We ran r2SCAN on YSc3O8 [Cm] (remark: without LO-TO splitting) and found that its highest phonon wavenumber at q = 0 (without LO–TO splitting) is 951 1/cm.

When wurtzite boron phosphide (uniaxial strain ε = -0.8% along [11-20]) is calculated with GFN1-xTB (tight binding), the mean atomic volume is 11.9 Å^3/atom. As measured, unstrained BP (F-43m) has a volume of 11.77 Å³/atom (diffraction).

When InAl4Sb5 [I-4m2] (-2.4% biaxial strain in the (001) plane) is calculated with r2SCAN+D3(BJ)-ATM (remark: without LO-TO splitting), the highest phonon wavenumber at q = 0 (without LO–TO splitting) is 352 1/cm.

When LuTaN2O [Pmc2_1] is calculated with DD-RSH-CAM, the calculated minimum direct band gap is 3.333 eV.

We ran HSE06 on CdSnSe2 [P4/mmm] and found that its lowest Γ-point phonon frequency excluding acoustic modes (imaginary reported as negative) is 22.29 1/cm.

We ran LDA on LaPdGe2Si [I4mm] (biaxially strained by -2% in the (100) plane) and found that its mean atomic volume is 18.5 Å^3/atom.

When KMgN3O6 [R3] is calculated with HSE06+BSE, the electron–hole binding energy of the lowest direct excitonic state is 3.686 eV and the excitation energy of the lowest-lying bright excitonic state is 3.337 eV.

When B2 ruthenium aluminide [Pm-3m] (uniaxial ε_[111] = -4.5%, ε⊥ = 0) is calculated with CHGNet 0.3.0 (machine-learned potential) (remark: without LO-TO splitting), the highest phonon wavenumber at q = 0 (without LO–TO splitting) is 240 1/cm.

When LaRh2SiAs [I4mm] is calculated with HSE06 (remark: doubtful: it includes the strain energy of another functional's geometry), the enthalpy of formation is -1.24 eV per atom.

We ran rVV10 on CaGe3S4 [Pm] and found that its shortest Ge nearest-neighbour distance is 2.511 angstrom and its distance from germanium to the furthest atom in its first coordination sphere is 3.135 angstrom.

We ran PBEsol+SOC on DyCoSi3 (dysprosium cobalt silicide) [I4mm] (lattice fixed to that of DyIrSi3) and found that its electronic density of states near the Fermi level (within about 0.2 eV) is 1.446 states/eV per atom, its highest spin moment of any atom is 4.501 μ_B and its maximum absolute local orbital moment is 3.154 μ_B.

We ran r2SCAN+D3(BJ) on Au2In2Se3S [Pm] and found that its lowest Γ-point phonon frequency excluding acoustic modes (imaginary reported as negative) is 35.11 1/cm.

We ran r2SCAN+D3(BJ)-ATM on silicon dioxide [C222_1] (+2.4% [100]/[010] shear strain) and found that its ⟨ε∞⟩ is 2.154 and its n∞ (orientational average) is 1.468. Experiment gives unstrained SiO2 (amorphous) an electronic permittivity of 2.13. Experiment gives unstrained SiO2 (quartz, P3121) a refractive index of 1.54 (rounded).

When GaAl4BAs6 [Cm] is calculated with PBEsol, the longitudinal acoustic velocity (polycrystalline average) is 5.676 km/s, the aggregate shear-wave velocity VS is 3.217 km/s and the elastic-constant Debye temperature TD is 385.3 K.

When Ac4AsPH4Br2 [C2/m] is calculated with PBEsol (remark: doubtful), the ⟨ε∞⟩ is 8.024 and the n∞ (orientational average) is 2.833.

We ran PET-OMat-S (machine-learned potential) on V7Ge (vanadium germanide) [Pm-3] and found that its mean atomic volume is 13.5 Å^3/atom.

When intermetallic Co2Sn3 [P-3m1] is calculated with HSE06, the enthalpy of formation is 0.26 eV per atom.

When divanadium hydride [I4_1/amd] is calculated with SG4, the enthalpy of formation is -0.19 eV per atom.

When Ga2PN [P4/mmm] (under biaxial strain of +2.4% in the (001) plane, other dimensions fixed) is calculated with r2SCAN, the electronic density of states near the Fermi level (within about 0.2 eV) is 0.452 states/eV per atom, the Fermi velocity averaged over the Fermi surface is 4.959 10⁵ m/s, the strain energy is 14.49 meV atom⁻¹ and the mean biaxial stress (tension positive) is 6.653 GPa.

We ran GLLB-SC on Rb2AgInF6 [Fm-3m] and found that its calculated minimum direct band gap is 5.055 eV.

We ran PBEsol on CsRbGeBr4 [I4mm] (under biaxial strain of +2% in the (110) plane, other dimensions fixed) (remark: doubtful) and found that its ⟨ε∞⟩ is 5.005 and its n∞ (orientational average) is 2.237.

When intermetallic RuPt2 [P-3m1] is calculated with PBEsol, the elastic-constant Debye temperature TD is 349.8 K.

When InAlPAs [Pmm2] (-2.4% biaxial strain in the (010) plane) is calculated with r2SCAN, the distance from indium to the furthest atom in its first coordination sphere is 2.576 angstrom and the relative change in the (010) interplanar spacing is 1.691 %.

We ran PBEsol on intermetallic HfZrIr4Ga2 [Cmmm] and found that its electronic density of states near the Fermi level (within about 0.4 eV) is 0.252 states/eV per atom, its G_Hill is 89.93 GPa, its Young's modulus (Voigt–Reuss–Hill average) is 239.3 GPa, its maximum zone-centre phonon frequency ω_max of the modelled cell is 262.8 1/cm, its ΔH_mix relative to HfIr2Ga (I4/mmm) and ZrIr2Ga (I4/mmm) is 0.309 meV atom⁻¹ and its Hill-averaged Poisson ratio is 0.330.